Ba₈Mn₈O₂₃ (barium manganese oxide) in Cm / r2SCAN+U / highest magnetic moment on any atom 3.14 Bohr magnetons / saturation magnetic polarisation Js 0.00 T / energy change from FM to the most stable non-FM ordering -77 meV per magnetic atom
beta-CuNb₂O₆ / r2SCAN+U / highest magnetic moment on any atom 0.74 Bohr magnetons / saturation magnetic polarisation Js 0.00 T / energy change from FM to the most stable non-FM ordering -3 meV per magnetic atom
LaNiO2(O2) in P-1 / r2SCAN meta-GGA / highest magnetic moment on any atom 0.77 Bohr magnetons / saturation magnetic polarisation Js 0.00 T / energy change from FM to the most stable non-FM ordering -7 meV per magnetic atom
Fe₂Ni₅Al intermetallic in P4/mmm / r2SCAN meta-GGA / highest magnetic moment on any atom 3.04 Bohr magnetons / saturation magnetic polarisation Js 1.07 T / magnitude of the spin polarization at the Fermi level 53 % / energy change from FM to the most stable non-FM ordering 18 meV per magnetic atom
NaCaMnO₄ (sodium calcium manganese oxide) in Cmcm / r2SCAN+U / highest magnetic moment on any atom 1.51 Bohr magnetons / saturation magnetic polarisation Js 0.00 T / energy change from FM to the most stable non-FM ordering -1 meV per magnetic atom
Bi₄MnFe₃O₁₂ (bismuth manganese iron oxide) in P1 / r2SCAN+U / highest magnetic moment on any atom 3.89 Bohr magnetons / saturation magnetic polarisation Js 0.05 T / energy change from FM to the most stable non-FM ordering -138 meV per magnetic atom
Co₁₃Cu₃ intermetallic in Amm2 / r2SCAN meta-GGA / highest magnetic moment on any atom 1.95 Bohr magnetons / saturation magnetic polarisation Js 1.56 T / magnitude of the spin polarization at the Fermi level 65 % / energy change from FM to the most stable non-FM ordering 76.7 meV per magnetic atom
FeAl intermetallic in P4/mmm / r2SCAN meta-GGA / highest magnetic moment on any atom 2.26 Bohr magnetons / saturation magnetic polarisation Js 0.00 T / magnitude of the spin polarization at the Fermi level 0.00 % / energy change from FM to the most stable non-FM ordering -176 meV per magnetic atom; vs measured: FeAl (Pm-3m): ordered moment = 0 μB (for Fe)
Mn₂P₅O₁₅ in P2/c / r2SCAN+U (remark: the magnetic order is undecided) / highest magnetic moment on any atom 3.78 Bohr magnetons / saturation magnetic polarisation Js 0.38 T / magnitude of the spin polarization at the Fermi level 100 % / energy change from FM to the most stable non-FM ordering 0.0 meV per magnetic atom
Li₂Cr₄Si₄O₁₃ in P-1 / r2SCAN+U / highest magnetic moment on any atom 3.07 Bohr magnetons / saturation magnetic polarisation Js 0.00 T / energy change from FM to the most stable non-FM ordering -22 meV per magnetic atom
GdFeAl₄ intermetallic in P2₁/m / r2SCAN meta-GGA / highest magnetic moment on any atom 7.14 Bohr magnetons / saturation magnetic polarisation Js 0.00 T / magnitude of the spin polarization at the Fermi level 0.00 % / energy change from FM to the most stable non-FM ordering -80 meV per magnetic atom
ThCr2Si2-type LaCo2Si2 in I4/mmm / r2SCAN meta-GGA / highest magnetic moment on any atom 0.77 Bohr magnetons / saturation magnetic polarisation Js 0.00 T / magnitude of the spin polarization at the Fermi level 0.00 % / energy change from FM to the most stable non-FM ordering -11 meV per magnetic atom